compound; symmetry; system; method; remark; result; experimental value
LaYSc2O6; P-6m2; superlattice with 2/2 periodicity; PW91; -; calculated E_g 3.17 eV; -
ZrSnSe2S2; P2/m; superlattice with 2/2 periodicity; DFT-LDA; -; DOS within ~0.4 eV of E_F 0.250 states/eV per atom; -
MoSSe; -; two-dimensional crystal, untwisted bilayer, S facing a hollow of the other layer; PBE+D3(BJ); doubtful; CBM depth below vacuum 3.59 eV; -
LuAuGe; P63mc; -; DFT (PBEsol); -; DOS within ~0.4 eV of E_F 0.160 states/eV per atom; -
FeMoCo3Pt3; Pmm2; superlattice with 2/2 periodicity; EAM (force field); -; mean atomic volume 13.0 Å3/atom; -
NbMoS4; Cm; -; DFT-LDA; -; calculated E_g 0.00 eV; -
LaYBr3Cl3; P-6; superlattice with 1/1 periodicity; HSE06 hybrid DFT; -; calculated E_g 4.72 eV; -
ZrSSe; -; two-dimensional crystal, parallel-stacked bilayer, S on top of Se; HSE06@PBE; doubtful; CBM depth below vacuum 4.89 eV; -
Cd2Zn2Se2TeS; P3m1; 1 + 1 superlattice; HSE06@PBE; -; calculated E_g 1.24 eV; -
Sb2Se2Te; -; two-dimensional crystal, two monolayers in the same orientation, selenium above selenium; r2SCAN+D3(BJ); -; "cell parameter a 4.093 angstrom; ⟨d_NN⟩ 2.869 angstrom; vertical distance between the top and bottom atoms 17.93 angstrom; interlayer separation d (center to center) 10.79 angstrom"; -
In2AlBN4; P3m1; superlattice with 1/1 periodicity; HSE06@PBE; -; calculated E_g 1.65 eV; -
NbS2; -; two-dimensional crystal, 2L, θ = 180°, S-over-hollow registry; r2SCAN+rVV10; -; work function 6.27 eV; -
ordered Hf0.75Ti0.25; P4/mmm; -; DFT-LDA; -; mean atomic volume 19.4 Å3/atom; -
MoTe2; -; two-dimensional crystal, 2L, θ = 180°, Te-over-hollow registry; HSE06 hybrid DFT; -; calculated E_g 1.60 eV; -
HfTiWMoSi4; Pm; superlattice with 2/2 periodicity; DFT-LDA; -; calculated E_g 0.00 eV; -
Mo4S4Se3Te; Pm; -; GFN1-xTB (tight binding); doubtful: it relaxed to a cell whose proportions differ from the given one's by over 8%; direction-averaged hole mass m_h (harmonic mean) 1.210 m0; -
ScTaAlAs; Pm; -; DFT (PBEsol); -; mean atomic volume 17.1 Å3/atom; -
MoSTe; -; two-dimensional crystal, untwisted bilayer, Te facing a hollow of the other layer; HSE06 hybrid DFT; -; calculated direct band gap 0.846 eV; -
VW; Pm-3m; superlattice with 1/1 periodicity; r2SCAN meta-GGA; -; mean atomic volume 14.4 Å3/atom; -
Zn4SSeTe2; P4mm; -; DFT (PBE); -; E_form -0.28 eV atom⁻¹; -
ordered PbS0.5Se0.5; P3m1; -; vdW-DF-cx; doubtful: the gap is so narrow that the bands may be crossed or inverted; calculated E_g 0.10 eV; PbS0.5Se0.5 (alloy, Fm-3m): band gap = 0.33 eV (300 K)
Pr2TaSbTe2; P-4m2; superlattice with 1/1 periodicity; DFT (PBEsol); -; E_form -0.64 eV atom⁻¹; -
KNbO3; P4mm; -; HSE06@PBE; -; calculated E_g 3.46 eV; -
CdCl2; -; sheet, two layers, turned 180°, Cl over Cl; PBE+D3(BJ); -; calculated direct band gap 3.818 eV; -